Calculated properties

MS0 gives rock-salt SrSe a volume of 31 Å^3/atom. When it is measured, the volume is 30.23 Å³/atom (diffraction).
MS-PBEl predicts that NbPdGe (P-62m) has a volume of 16 Å^3/atom.
r2SCAN meta-GGA gives Hg3ZnS2Te2 (Amm2, no. 38) a volume of 29 Å^3/atom.
r2SCAN meta-GGA gives GaInAsSb (Pmm2) a volume of 29 Å^3/atom.
r2SCAN meta-GGA gives Li2SiS3 (Cc, no. 9) a volume of 19 Å^3/atom.
SCAN+rVV10 predicts that ReIn (P6/mmm, no. 191) has a volume of 20 Å^3/atom.
HSE06 hybrid DFT predicts that Sr2Ag4Ga2SnSi (C2) has a volume of 23 Å^3/atom.
HSE06 hybrid DFT gives As3Se2 (R-3m, no. 166) (remark: doubtful: it relaxed to a cell whose proportions differ from the given one's by over 8%) a volume of 23 Å^3/atom.
r2SCAN meta-GGA predicts that marcasite-type FeSe2 has a volume of 16 Å^3/atom. Experimentally, FeSe2 (Pnnm) has a volume of 16.58 Å³/atom (diffraction).
r²SCAN+SOC gives Cu2Te2S (C2/m, no. 12) a volume of 23 Å^3/atom.
HSE06 hybrid DFT gives MgCu4P2 (P4_2/mnm, no. 136) (-1.6% biaxial strain in the (001) plane) a volume of 14 Å^3/atom.
PET-OMat-S (machine-learned potential) gives MnCo2CuN (P4/mmm, no. 123) a volume of 10 Å^3/atom.
PET-OMat-S (machine-learned potential) gives BSb (P42/mnm) a volume of 19 Å^3/atom.
DFT (PBEsol) predicts that HfZr2Ta3Mn6 (Cmmm, no. 65) (remark: doubtful: it relaxed to a cell whose proportions differ from the given one's by over 8%) has a volume of 15 Å^3/atom.
HSE06 hybrid DFT gives Hg8SeTe7 (P3m1, no. 156) a volume of 35 Å^3/atom.
r²SCANh predicts that Al3NP2 (P-4m2, no. 115) (+1.5% uniaxial strain along [001]) has a volume of 16 Å^3/atom.